rock salt CsI, (1 1 0)-oriented surface, 5.4 Å thick film / PBE+D3(BJ) / ionization energy: 5.37 eV; vs measured: CsI (Pm-3m): ionisation energy 6.4 eV (photoemission threshold)
ZnO, (10$\bar{1}$0)-oriented surface, 11.2 Å thick film / PW91 / electron affinity: 4.89 eV; vs measured: electron affinity 4.6 eV ((10-10) face)
orthorhombic SrF$_2$, (0 1 0)-oriented surface, 7.5 Å thick film / DFT (LDA) / ionization energy: 7.65 eV; vs measured: SrF2 (Fm-3m): ionisation energy 10.96 eV (printed as work function, counted from valence band top)
HfGeO4 (I41/a), Cl substituting for O, 1 in 16 / SevenNet-l3i5 (machine-learned potential) / substitution energy: 4.23 eV
ordered In$_{0.8}$Al$_{0.2}$P (Imm2), (1 0 0)-oriented surface, 8.3 Å thick film / DFT-PBE / mean distance to the nearest neighbour: 2.478 Å / distance between the film's outermost nuclei: 6.868 Å / shortest distance between two atoms: 2.341 Å
GaAlO$_3$ (R$\bar{3}$), substitutional lead on the gallium site, site fraction 1/8 / MACE-MPA-0 (machine-learned potential) / substitution energy: 4.13 eV
Al$_2$GaB$_3$N$_3$P$_3$ (P$\bar{6}$2m) / r2SCAN+rVV10 / calculated band gap: 0.53 eV
4H-SiC / PBE+D3(BJ) / calculated widest gap near the Fermi level: 2.223 eV / calculated gap between filled and empty levels: 2.223 eV; vs measured: band gap 3.1 eV (4H, 298 K)
PdNiGe (P4/nmm), (0 0 1)-oriented surface, 6.3 Å thick film / DFT-PBEsol / density of states within about 0.2 eV of the Fermi level: 0.133 states/eV per atom
SnGe$_2$O$_6$ (C2) / SevenNet-l3i5+D3(BJ) (machine-learned potential) / shear modulus (Hill average): 15.06 GPa / Young's modulus (Hill average): 39.11 GPa / highest zone-centre vibration of the computed cell: 834.9 cm⁻¹ / energy of mixing from GeO2 and SnO2 in the P3221 structure: -7.701 meV/atom / Poisson's ratio (Hill average): 0.299 / longitudinal speed of sound in a polycrystal: 3.408 km/s
Li$_2$SnN$_2$ (P$\bar{3}$m1), (11$\bar{2}$0)-oriented surface, 9.8 Å thick film / PBE+D3(BJ) / electron affinity: 3.51 eV
Ba$_2$SrSn$_3$O$_9$ (P$\bar{3}$m1) / DFT-r2SCAN (remark: doubtful: it includes the strain energy of another functional's geometry) / formation energy: -2.49 eV per atom
PdPt3GeSi3 (Pm) / DFT-PBEsol / volume: 15.1 Å³ per atom
Sn2S3Se (C2/m), sheet, 2 layers / r2SCAN+D3(BJ) / cleavage energy: 0.29 J/m²
NaTl-type LiZn (Fd$\bar{3}$m), (1 1 1)-oriented surface, 10.5 Å thick film / DFT-PBEsol / work function: 2.79 eV
Al4TeSe2S (P3m1), neutral Te vacancy, 32-atom cell, from the pure elements / PBE+D3 (remark: doubtful: it includes the strain energy of another functional's geometry) / formation energy: 1.89 eV
ordered SnS$_{0.5}$Se$_{1.5}$ (P2/m), substitutional chlorine on the sulfur site, site fraction 1/4 / optB88-vdW (remark: doubtful: it includes the strain energy of another functional's geometry) / substitution energy: -0.74 eV
zinc-blende ZnS (F-43m), (110) surface, 3.9 Å film / PBEsol+D3 / calculated band gap: 3.19 eV; vs measured: bulk ZnS (zincblende, F-43m): band gap 3.68 eV (300 K)
Fe3Co (Cmmm), (010) surface, 6.0 Å film / DFT-PBE / mean distance to the nearest neighbour: 2.433 Å / distance between the film's outermost nuclei: 4.051 Å / shortest distance between two atoms: 2.385 Å
Hf$_3$NbC$_4$ (R$\bar{3}$m), (11$\bar{2}$0)-oriented surface, 6.5 Å thick film / DFT-r2SCAN / density of states within about 0.2 eV of the Fermi level: 0.357 states/eV per atom
Fe$_2$CoNi$_3$ (C2) / MEAM (force field) (remark: without LO-TO splitting) / highest zone-center phonon: 296 cm⁻¹
CdSnP$_2$ (R3m), (11$\bar{2}$0)-oriented surface, 8.5 Å thick film / DFT-PBE / ionization energy: 5.13 eV
ordered PbBiFeZr$_{0.5}$Ti$_{0.5}$O$_6$ (C2) / DFT-PBEsol (remark: not the ground state) / magnetic moment: 0.50 μB per atom
Ga2Al3As4Sb (R3m), (11-20) surface, 8.2 Å film / DFT-PBEsol / mean distance to the nearest neighbour: 2.464 Å / distance between the film's outermost nuclei: 7.342 Å / shortest distance between two atoms: 2.422 Å